rhombohedral La6BiS12 (space group R-3) by MACE-MPA-0 (machine-learned potential) (remark: without LO-TO splitting) → highest-frequency Γ mode without LO–TO splitting 305 cm⁻¹
cubic LaAlF6 (space group Fm-3m) by DFT-PBEsol (remark: without LO-TO splitting) → highest-frequency Γ mode without LO–TO splitting 625 cm⁻¹
trigonal BaZnO2 (space group P3_121), -2% [1-100] uniaxial strain by DFT-r2SCAN (remark: without LO-TO splitting) → highest-frequency Γ mode without LO–TO splitting 639 cm⁻¹
HgZn3S2Se2 (space group Pm), +2% uniaxial strain along [100] by DFT-PBEsol (remark: without LO-TO splitting) → highest-frequency Γ mode without LO–TO splitting 314 cm⁻¹
gamma-InSe (space group R3m), -2% uniaxial strain along [1-100] by HSE06+D3 (remark: without LO-TO splitting) → highest-frequency Γ mode without LO–TO splitting 233 cm⁻¹ [observed: unstrained InSe (gamma (layered), R3m): highest zone-centre phonon 227 cm⁻¹ (Raman)]
Ti2AlRh (space group P4/mmm) by N12 (remark: without LO-TO splitting) → highest-frequency Γ mode without LO–TO splitting 379 cm⁻¹
tetragonal ZrZnGa2 (space group P4/mmm) by DFT-PBEsol (remark: without LO-TO splitting) → highest-frequency Γ mode without LO–TO splitting 243 cm⁻¹
tetragonal MgNb2Ni3 (space group P4/mmm), +1.6% biaxial strain parallel to (001) by PET-OMAD-S (machine-learned potential) (remark: without LO-TO splitting) → highest-frequency Γ mode without LO–TO splitting 283 cm⁻¹
cubic PtGe2 (space group Fm-3m), at the lattice parameters of PtSn2 by DFT-PBEsol (remark: without LO-TO splitting) → highest-frequency Γ mode without LO–TO splitting 83 cm⁻¹
tetragonal Ti2FeH2 (space group I4/mmm) by HISS (remark: without LO-TO splitting) → highest-frequency Γ mode without LO–TO splitting 1368 cm⁻¹
rhombohedral Sr3Zn3BiAs2H3 (space group R3), under 10 GPa pressure by DFT-PBEsol (remark: without LO-TO splitting) → highest-frequency Γ mode without LO–TO splitting 1289 cm⁻¹
tetragonal TiTa2Mn3 (space group P4/mmm) by DFT-r2SCAN (remark: without LO-TO splitting) → highest-frequency Γ mode without LO–TO splitting 311 cm⁻¹
RbMgSbI6 (space group P312), at 2 GPa by DFT-HSE06 (remark: without LO-TO splitting) → highest-frequency Γ mode without LO–TO splitting 230 cm⁻¹
rhombohedral Rb3TeO3F3 (space group R3), at the lattice parameters of Cs3TeO3F3 by r2SCAN+D4 (remark: without LO-TO splitting) → highest-frequency Γ mode without LO–TO splitting 748 cm⁻¹
tetragonal YInAl2N4 (space group I-4) by DFT-PBEsol (remark: without LO-TO splitting) → highest-frequency Γ mode without LO–TO splitting 673 cm⁻¹
monoclinic KHS (space group P2_1/m) by DFT-r2SCAN (remark: without LO-TO splitting) → highest-frequency Γ mode without LO–TO splitting 2651 cm⁻¹
monoclinic PbCd2SeTe2 (space group Cm) by DFT-PBEsol (remark: without LO-TO splitting) → highest-frequency Γ mode without LO–TO splitting 180 cm⁻¹
tetragonal Ti2Pt2Ag2InAl (space group P-4m2) by DFT-PBEsol (remark: without LO-TO splitting) → highest-frequency Γ mode without LO–TO splitting 288 cm⁻¹
VHfTaC3 (space group Imm2) by DFT-PBEsol (remark: without LO-TO splitting) → highest-frequency Γ mode without LO–TO splitting 706 cm⁻¹
Ni2CuGa (space group P4/mmm), +2.25% shear strain between [110] and [001] by DFT-r2SCAN (remark: without LO-TO splitting) → highest-frequency Γ mode without LO–TO splitting 281 cm⁻¹
tetragonal ZrTiNi2Cu2In2 (space group P-4m2) by DFT-PBEsol (remark: without LO-TO splitting) → highest-frequency Γ mode without LO–TO splitting 238 cm⁻¹
orthorhombic MgRuIn (space group Pmmm) by PET-OMat-S (machine-learned potential) (remark: without LO-TO splitting) → highest-frequency Γ mode without LO–TO splitting 296 cm⁻¹
ScPS (space group P4/nmm), on the lattice of ScAsS by DFT-HSE06 (remark: without LO-TO splitting) → highest-frequency Γ mode without LO–TO splitting 278 cm⁻¹
Sr2CdAsSb (space group Cmc21) by PET-OMat-S (machine-learned potential) (remark: without LO-TO splitting) → highest-frequency Γ mode without LO–TO splitting 158 cm⁻¹